Calculated properties

According to r²SCAN, a neutral V_Cu center in monoclinic Sn5Cu3Ir2Hf4Sc [C2, #5] (Cu-rich) has a formation energy of 1.6 eV. According to r²SCAN, orthorhombic Hf2ON2 [Ibca, #73] has a volume of 13 Å³/atom. According to PBEsol ΔSCF, scaled to measurement, CaHf7O15 [P1] has an estimated energy of Ce³⁺'s lowest 4f-5d absorption of 3.02 eV. According to r²SCAN, a H_i center in hexagonal Pd2RhCa3Sr3 [P-62m, #189] has a binding energy of one added H atom of 0.81 eV, a volume that one added H atom takes up of 1.8 Å³ and a change of the cell's net moment with one H atom added of 0.00 μB. According to HSE06, Sc2TiO5 [P21/c] has a theoretical band gap of 5.3 eV. According to r²SCAN, olivine-type MnCaGeO4 has a density of 4.21 g/cm³, an energy above competing phases of 56 meV/atom and a cohesive energy of 5.26 eV/atom. According to r²SCAN, SrTeO4 [Pbcn] has a shear modulus of 27 GPa and a Young's modulus of 73 GPa. At the a learned potential, on a structure that the potential relaxed and DFT didn't level, orthorhombic Sn7Mo2V7CsSb4 [Cmmm, #65] shows a volume by a learned potential, on a structure that it relaxed and DFT didn't of 22.81 Å³ per atom, a formation energy by a learned potential, on a structure that it relaxed and DFT didn't of -0.196 eV per atom and an energy above rivals by a learned potential, on a structure that it relaxed and DFT didn't of 35 meV per atom. At the r²SCAN level, rhombohedral Cu3Pt2 [R-3m, #166] shows a bulk modulus of 207 GPa. At the r2SCAN+rVV10 level, orthorhombic Sn3Ba9Na2O4 [Cmmm, #65] shows a magnetic moment of 0.0 μB/atom. According to r2SCAN+rVV10, monoclinic CuHg6Zn8CmSe8S8 [Cm, #8] has a formation energy of -0.6 eV/atom. At the r²SCAN level, Sc17SnSe18S18 [P-1] shows a volume of 22 Å³/atom. According to HSE06, Ba2CaSnTe4 [Pmc21] has a theoretical least direct gap of 2.20 eV, a theoretical band gap with spin-orbit coupling of 1.92 eV, a density of 5.10 g/cm³ and an energy above competing phases of 40 meV/atom. According to r²SCAN, orthorhombic VHfB4 [Immm, #71] has a shear modulus of 236 GPa and a Young's modulus of 538 GPa. According to LDA, cubic thallium(I) orthovanadate [I-43m, #217] has a magnetic moment of 0.0 μB/atom. According to r²SCAN, triclinic Tc2Ti15Pb2Ca13O48 [P1, #1] has a formation energy of -3.2 eV/atom. At the r²SCAN level, tetragonal NiNb10Si5 [I422, #97] shows a formation energy of -0.6 eV/atom. When Ni0.5Pt0.5 (alloy, Fm-3m) is measured, the ordered moment is 0.28 μB (for Ni, magnetic diffuse neutron scattering) and the saturation moment per atom is 0.22 μB (average moment per atom). At the r²SCAN level, CuAu-type PtNi shows a largest atomic moment of 0.97 μB, a magnetisation of 0.57 T, a size of the spin polarisation at Fermi level of 61 % and a lead of parallel spins over the best other order of 37 meV per magnetic atom. At the r²SCAN level, the (10-14) surface of NiWN2 [P63/mmc] shows a work function of 5.0 eV. At the r²SCAN level, tetragonal WTaCsO6 [P4122, #91] shows a magnetic moment of 0.0 μB/atom. At the r2SCANh level, hexagonal Re3InN6 [P6322, #182] shows a volume of 12 Å³/atom. At the r²SCAN level, the (100) surface of HgZn2Si3As6 [Fdd2] shows an ionization potential of 5.4 eV. At the r2SCAN+U level, rhombohedral Co3Ca2O8 [R-3m, #166] shows an energy of a vacancy of O in a face of 1.10 eV. At the r2SCAN+rVV10 level, trigonal KSr2C2N4 [P3m1, #156] shows a formation energy of -0.8 eV/atom. At the rev-vdW-DF2 level, rhombohedral PtBa2 [R-3m, #166] shows a formation energy of -0.7 eV/atom. According to r2SCANh, NiB32As32 [P-43m] has a magnetic moment of 0.0 μB/atom. According to the study of adsorption in HSE06+D4 (starting from r2SCAN's structures), the triclinic SnTi3NiMgO10(02-1) surface [P-1, #2] has an adsorption energy of OH by HSE06+D4 of 1.62 eV. At the r²SCAN level, the monoclinic AlGaCs2Se4(110) surface [C2, #5] shows a surface energy of 0.1 J/m2. At the r²SCAN level, double perovskite OsScBa2O6 shows a volume of 14 Å³/atom. According to r²SCAN, BiIr2O6 [P-31m] has a density of 9.91 g/cm³, an energy above competing phases of 66 meV/atom and a cohesive energy of 4.68 eV/atom. According to vdW-DF3-opt2, monoclinic AsP6 [P2, #3] has a volume of 24 Å³/atom. According to r²SCAN, monoclinic ZnMgO2 [P2/m, #10] has a density of 4.87 g/cm³, an energy above competing phases of 136 meV/atom and a cohesive energy of 4.38 eV/atom.